formula & space group & case & theory & remark & result & experiment \\
\hline
VTiSi$_{2}$C$_{4}$ & P3m1 & - & PBEsol & - & ΔE$_{f}$ -0.06 eV per atom & - \\
IrPt3 & P4/mmm & - & PET-OMAD-S (machine-learned potential) & - & bulk modulus 285 GPa & - \\
wurtzite GaAs & P63mc & -3% biaxial strain in the (11-20) plane & r2SCAN & - & energy relative to the unstrained structure 21.29 meV/atom; mean in-plane stress (negative in compression) -5.090 GPa & - \\
vanadium phosphide & I4$_{1}$md & at the lattice parameters of WP & HSE06 & without LO-TO splitting & highest-frequency Γ mode without LO–TO splitting 372 cm-1 & - \\
NaLi2YP2 & P-3m1 & - & PBEsol & - & CBM effective mass 0.41 m0 & - \\
Be4CdSSe4 & Imm2 & - & r2SCAN+D3(BJ) & - & calculated lowest direct band-gap energy E$_{dir}$ 3.217 eV & - \\
Y2PtCuAl4 & Amm2 & - & HSE06 & - & calculated band gap 0.00 eV & - \\
ZrMoNiSi3 & Amm2 & on the lattice of ZrHfNiSi3 & r2SCAN+rVV10 & - & average DOS within approximately ±0.2 eV of the Fermi level 0.496 states/eV per atom & - \\
WC-type zirconium monotelluride & - & under uniaxial strain of -0.75% in the [11$\bar{2}$0] direction & PBEsol & - & min. optical phonon freq. at Γ (imag. as negative) 207.8 cm-1 & - \\
TaRhNi$_{4}$ & F$\bar{4}$3m & (001) in-plane biaxial strain of +1.5% & PBEsol & - & min. optical phonon freq. at Γ (imag. as negative) 99.31 cm-1 & - \\
vanadium disulfide & R$\bar{3}$m & (0001) biaxial strain, ε$_{∥}$ = +1.6%, ε$_{⊥}$ = 0 & r2SCAN+rVV10 & - & calculated band gap 0.00 eV & - \\
V$_{2}$SnWS$_{8}$ & Pmm2 & - & r2SCAN+D3(BJ) & without LO-TO splitting & highest-frequency Γ mode without LO–TO splitting 405 cm-1 & - \\
tungsten dioxide & Fm$\bar{3}$m & at a pressure of 10 GPa & LDA & - & volume per atom 9.2 A^3/atom & WO2 (P21/c) at ambient pressure: volume = 11.09 Å³/atom (diffraction) \\
MgZn$_{2}$O$_{3}$ & P3m1 & (0001) in-plane biaxial strain of +3% & optB88-vdW & - & volume per atom 12.7 A^3/atom & - \\
BaMgAg & P4/nmm & - & r2SCAN & - & average DOS within approximately ±0.4 eV of the Fermi level 0.723 states/eV per atom; Γ-point frequency of the computational cell's topmost phonon branch 210.3 cm-1 & - \\
Fr$_{4}$BiAsSb$_{4}$ & Fmm2 & - & PET-MAD-S 1.6 (machine-learned potential) & - & volume per atom 51.8 A^3/atom & - \\